DFT-r2SCAN gives CuOPTh [P4/nmm] a calculated E$_{g}$ (with SOC) of 0.00 eV.
Measurements on TaSi2 (P6222) find a band gap of 0 eV (a metal, no gap). DFT-r2SCAN predicts that C40 tantalum disilicide [P6$_{2}$22] has a calculated E$_{g}$ (with SOC) of 0.00 eV.
r²SCAN+rVV10 gives CdInSbS [R3m] a calculated E$_{g}$ (with SOC) of 0.00 eV.
r²SCAN+rVV10 predicts that Bi3In3Se8 [R-3m] has a calculated E$_{g}$ (with SOC) of 0.00 eV.
DFT-r2SCAN predicts that BiMgO$_{3}$ [Pnma] has a calculated E$_{g}$ (with SOC) of 0.00 eV.
DFT-r2SCAN gives C$_{4}$HfZr$_{3}$ [Pm$\bar{3}$m] a calculated E$_{g}$ (with SOC) of 0.00 eV.
r²SCAN+rVV10 gives BiF$_{6}$Sr [R$\bar{3}$m] a calculated E$_{g}$ (with SOC) of 0.00 eV.
r²SCAN+rVV10 gives BiInSe$_{2}$ [C2/m] a calculated E$_{g}$ (with SOC) of 0.00 eV.
r²SCAN+rVV10 gives Sn5S6 [C2/m] a calculated E$_{g}$ (with SOC) of 0.00 eV.
r²SCAN+rVV10 predicts that ScTe$_{2}$ [Immm] has a calculated E$_{g}$ (with SOC) of 0.00 eV.
DFT-r2SCAN gives Hf2Se [P63/mmc] a calculated E$_{g}$ (with SOC) of 0.00 eV.
DFT-r2SCAN gives Ag$_{6}$Au$_{12}$Sb [R$\bar{3}$] a calculated E$_{g}$ (with SOC) of 0.00 eV.